Benchmark for RbGe3TaO9 (P-6c2)

### Highest zone-center phonon (calculated without LO-TO splitting)
| source | value | notes |
|---|---|---|
| DFT-r2SCAN | 991 cm⁻¹ | calculated |
| lab | 983 cm⁻¹ | powder, Raman |

### Volume
| source | value | notes |
|---|---|---|
| DFT-r2SCAN | 15.77 Å³/atom | calculated |
| r2SCAN+rVV10 | 15.56 Å³/atom | calculated |
| lab | 15.51 Å³/atom | diffraction |